First-principles data

TaMoVCrC₂ (Pm, no. 6), superlattice, 2/2 stacking by PBEsol → DOS near E_F (about ±0.4 eV) 0.643 states/eV per atom
A15 Ta3Au (Pm-3n) by HISS → DOS near E_F (about ±0.4 eV) 0.808 states/eV per atom
Zn2Sn2PBi2Sb (P1) by SCAN+rVV10 → DOS near E_F (about ±0.4 eV) 0.090 states/eV per atom
Pd₃Sn (Pmmn, no. 59) by optB88-vdW → DOS near E_F (about ±0.4 eV) 0.406 states/eV per atom
PtGaSi (P4/nmm) by PBEsol → DOS near E_F (about ±0.4 eV) 0.327 states/eV per atom
MoNi₃ (Pm3̄m, no. 221) by r2SCAN → DOS near E_F (about ±0.4 eV) 1.071 states/eV per atom, spin polarization near E_F 53.11 %, max. atomic spin moment m_s 1.054 Bohr magnetons
Zr₂Mn₂GaGeC₂ (P3m1, no. 156), superlattice, 2/2 stacking by MS1 → DOS near E_F (about ±0.4 eV) 0.399 states/eV per atom, spin polarization near E_F -25.48 %, max. atomic spin moment m_s 1.683 Bohr magnetons
HfZrAl (Amm2, no. 38), superlattice, 1/1 stacking by LDA → DOS near E_F (about ±0.4 eV) 0.890 states/eV per atom
U₂CuAuSn₂ (P6̄m2, no. 187), superlattice, 1/1 stacking by r2SCAN → DOS near E_F (about ±0.4 eV) 0.881 states/eV per atom, spin polarization near E_F 44.05 %, max. atomic spin moment m_s 2.450 Bohr magnetons
Hf2As (I4/mmm) by PBEsol → DOS near E_F (about ±0.4 eV) 0.551 states/eV per atom
Ti₃Pt (Pm3̄n, no. 223) by PBEsol → DOS near E_F (about ±0.4 eV) 1.212 states/eV per atom
BaAg₂SbAs (I4mm, no. 107), superlattice, 3/3 stacking by TM → DOS near E_F (about ±0.4 eV) 0.354 states/eV per atom
HgZn₂SeTe₂ (C222, no. 21) by r2SCAN → DOS near E_F (about ±0.4 eV) 0.037 states/eV per atom
Ti₃Sn (Pm3̄n, no. 223) by HSE06 → DOS near E_F (about ±0.4 eV) 1.175 states/eV per atom
L12 FePt₃ (Pm3̄m, no. 221) by rSCAN (remark: not the ground state) → DOS near E_F (about ±0.4 eV) 0.658 states/eV per atom, spin polarization near E_F -26.78 %, max. atomic spin moment m_s 3.644 Bohr magnetons; vs experiment: ordered moment 3.3 μB (for Fe, neutron diffraction)
LuScSe4 (P4mm), 1 + 1 superlattice by WC → DOS near E_F (about ±0.4 eV) 0.172 states/eV per atom
PdPtAuZn (P4/mmm, no. 123), superlattice, 1/1 stacking by r2SCAN+rVV10 → DOS near E_F (about ±0.4 eV) 0.615 states/eV per atom
Zr2ZnN (Cmcm) by r2SCAN+SOC → DOS near E_F (about ±0.4 eV) 0.420 states/eV per atom
Sc2HfTl (P4/mmm) by HISS → DOS near E_F (about ±0.4 eV) 0.750 states/eV per atom
TaNi2Al (Fm-3m) by PBEsol → DOS near E_F (about ±0.4 eV) 0.618 states/eV per atom, arithmetic mean of the Voigt and Reuss shear moduli 60.18 GPa, E_VRH 164.8 GPa, elastic stiffness coefficient c11 251.6 GPa, elastic stiffness coefficient c12 189.3 GPa, elastic stiffness coefficient c44 93.35 GPa
SrPd₂Al (Pmmn, no. 59) by SCAN → DOS near E_F (about ±0.4 eV) 0.351 states/eV per atom
LaCoInGaBi (Pmmm), 1 + 1 superlattice by HSE06 → DOS near E_F (about ±0.4 eV) 0.409 states/eV per atom, arithmetic mean of the Voigt and Reuss shear moduli 30.60 GPa, E_VRH 80.20 GPa, ν_H 0.310, polycrystalline longitudinal sound velocity 3.682 km/s, S-wave velocity of the polycrystalline material 1.931 km/s
Ba₂Cd (I4/mmm, no. 139) by TASK → DOS near E_F (about ±0.4 eV) 0.853 states/eV per atom
hcp palladium (P6₃/mmc, no. 194) by optB88-vdW → DOS near E_F (about ±0.4 eV) 1.980 states/eV per atom